DFT results

PET-MAD-S 1.6 (machine-learned potential) run on HfNbN2 (#12) finished: volume per atom = 11.2 Å3/atom
WC run on Ba2SrTi3O9 (#65), at 20 GPa finished: volume per atom = 11.3 Å3/atom
PBE+U run on AuFeV2O8 (#11) finished: volume per atom = 12.2 Å3/atom
PET-OMat-S (machine-learned potential) run on ZrRuPtSi2 (I-4m2) finished: volume per atom = 15.8 Å3/atom
SCAN run on ordered InP0.5As0.5 (#115) (remark: doubtful: the result may have an error that comes from the set-up or the analysis) finished: lowest optical phonon frequency at Γ (imaginary shown as negative) = 88.58 1/cm
GGA-PBEsol run on Ge2SiN4 (#74), +1.8% shear strain between [001] and [100] finished: average electron effective mass = 0.40 m0
PET-OMat-S+D3(BJ) (machine-learned potential) run on ordered Cd0.5Zn0.5S (#115) finished: volume per atom = 22.2 Å3/atom
GW (G0W0@PBE) run on lead(II) bromide (#64), +1% biaxial strain in the (001) plane, other dimensions held finished: calculated energy band gap = 3.73 eV [observed: unstrained PbBr2 (Pnma): optical gap = 3.93 eV (8 K, two-photon excitation spectroscopy)]